Formula  Space group  System  Functional  Computed band gap [eV]  lab value
CoTiNiAl  #47  -  PBE  0.00  -
sodium zinc orthosilicate  #7  -2.4% biaxial strain in the (001) plane  HSE06@PBE  5.19  -
CaMg2Bi2  #164  -3% uniaxial strain along [11-20]  GW (G0W0 from PBEsol)  1.13  -
spinel hafnium(IV) nitride  -  -  HSE06@PBE  1.97  Hf3N4 (I-43d): band gap = 1.8 eV (at an unstated temperature, by x-ray absorption and emission)